In experiments on FRb (Fm-3m) at ambient pressure, the volume is 22.43 Å³/atom (diffraction). With rSCAN, we obtain for rocksalt FRb (P = 1 GPa) a mean atomic volume of 22 A^3/atom.
When unstrained BaSe (Fm-3m) is measured, the volume is 35.94 Å³/atom (diffraction). With PBE, we obtain for B1 BaSe (-1% biaxial strain parallel to (001)) a mean atomic volume of 37 A^3/atom.
In experiments on CaO (Fm-3m), the volume is 13.95 Å³/atom (298 K, diffraction). Calculations on CaO with LDA yield a mean atomic volume of 13 A^3/atom.
In experiments on OZn (P63mc) at ambient pressure, the volume is 11.90 Å³/atom (298 K, diffraction). With PET-MAD-S 1.6+D3(BJ) (machine-learned potential), we obtain for zincblende OZn (P = 8 GPa) a mean atomic volume of 11 A^3/atom.
Calculations on MgPb3Se4 [Pm-3m] with PET-OMat-S (machine-learned potential) yield a mean atomic volume of 28 A^3/atom.
When Ba2O4Sn (I4/mmm) at ambient pressure is measured, the volume is 16.17 Å³/atom (diffraction). Calculations on K2NiF4-type Ba$_2$O$_4$Sn (P = 4.5 GPa) with rigid-ion Morse (force field) yield a mean atomic volume of 16 A^3/atom.
Calculations on ordered KBr$_{0.75}$Cl$_{0.25}$ [Pm$\bar{3}$m] with PBE yield a mean atomic volume of 36 A^3/atom.
Experiment gives ZnSe (F-43m) at ambient pressure a volume of 22.76 Å³/atom (diffraction). Calculations on zinc-blende ZnSe [F-43m] (at 2 GPa) with Stillinger-Weber (force field) yield a mean atomic volume of 22 A^3/atom.
Calculations on Cu$_3$Ni [P$\bar{6}$m2] with PET-OMat-S (machine-learned potential) yield a mean atomic volume of 11 A^3/atom.
With PBE, we obtain for ordered Zn$_{0.5}$Cd$_{0.5}$Se [Cm] a mean atomic volume of 27 A^3/atom.
When CNb (Fm-3m) is measured, the volume is 11.16 Å³/atom (diffraction). Calculations on cubic CNb with r2SCAN yield a mean atomic volume of 11 A^3/atom.
Measurements on unstrained FLi (Fm-3m) find a volume of 8.17 Å³/atom (diffraction). With PET-MAD-S 1.6 (machine-learned potential), we obtain for FLi (-1% biaxial strain parallel to (111)) a mean atomic volume of 8 A^3/atom.
With PBEsol, we obtain for Be4Te3S [P-43m] a mean atomic volume of 20 A^3/atom.
With PET-OMAD-S (machine-learned potential), we obtain for chalcopyrite InLiTe$_2$ a mean atomic volume of 32 A^3/atom.
Measurements on In2Pt (Fm-3m) find a volume of 21.48 Å³/atom (diffraction). With PBE, we obtain for In$_2$Pt [Fm$\bar{3}$m] a mean atomic volume of 23 A^3/atom.
Experiment gives BaO2 (I4/mmm) a volume of 16.33 Å³/atom (diffraction). With r2SCAN, we obtain for CaC2-type BaO$_2$ a mean atomic volume of 17 A^3/atom.
With PBEsol, we obtain for Ni$_2$Sn$_2$TiZr [P$\bar{4}$m2] a mean atomic volume of 18 A^3/atom.
Calculations on Ge$_4$NbW [P4/mmm] with PBEsol yield a mean atomic volume of 15 A^3/atom.
With SevenNet-l3i5 (machine-learned potential), we obtain for MoN$_2$Ti [P$\bar{6}$m2] a mean atomic volume of 10 A^3/atom.
Measurements on INa (Fm-3m) find a volume of 33.90 Å³/atom (diffraction). With LDA, we obtain for rocksalt INa a mean atomic volume of 31 A^3/atom.
With PBEsol, we obtain for CTiV [R3m] a mean atomic volume of 12 A^3/atom.
Experimentally, unstrained Y (P63/mmc) has a volume of 33.79 Å³/atom (diffraction). With r2SCAN, we obtain for hcp Y (+0.75% biaxial strain parallel to (11$\bar{2}$0)) a mean atomic volume of 34 A^3/atom.
As measured, AlCu (C2/m) has a volume of 14.03 Å³/atom (diffraction). Calculations on AlCu [P4/mmm] with r2SCAN yield a mean atomic volume of 13 A^3/atom.
Calculations on LaLuO3 [P-6m2] with PBEsol yield a mean atomic volume of 20 A^3/atom.